| crystal | space group | case | method | volume [Å³/atom] | measured |
|---|---|---|---|---|---|
| titania (TiO2) | Pn-3m | - | DFT (r2SCAN) | 12 | TiO2 (P42/mnm): volume 10.40 Å³/atom (diffraction) |
| Nb7B2 | P4/mbm | - | DFT (r2SCAN) | 15 | - |
| TiNi2O5 | P-1 | - | r2SCAN+U | 11 | - |
| Sn4Rh3Ru5Fe4 | P-43m | - | DFT (r2SCAN) | 15 | - |
| Ni4MnSc | F-43m | - | DFT (r2SCAN) | 13 | - |
| TaTiAlN4 | C2/m | - | DFT (r2SCAN) | 10 | - |
| ReOCl4 | I4 | - | r2SCAN+rVV10 | 23 | - |
| Zn5Ta3Ba | Pmma | - | DFT (r2SCAN) | 20 | - |
| Y2Ge | P-3m1 | - | DFT (r2SCAN) | 32 | - |
| CoLa2Sb3 | P-1 | - | r2SCAN+rVV10 | 28 | - |
| α-trizinc bis(orthophosphate) | - | - | DFT (r2SCAN) | 13 | volume 12.80 Å³/atom (diffraction) |
| ordered Sn0.25Si0.75 | C2 | - | DFT (r2SCAN) | 24 | - |
| Cu15Zr8 | P2_1 | NSP calculation | DFT (r2SCAN) | 16 | - |
| NbHfS | P4/nmm | - | DFT (r2SCAN) | 18 | - |
| Bi3InMnSc | C2/m | - | r2SCAN+rVV10 | 28 | - |
| Na2AgLuBr6 | P-31c | no spin | r2SCAN+rVV10 | 29 | - |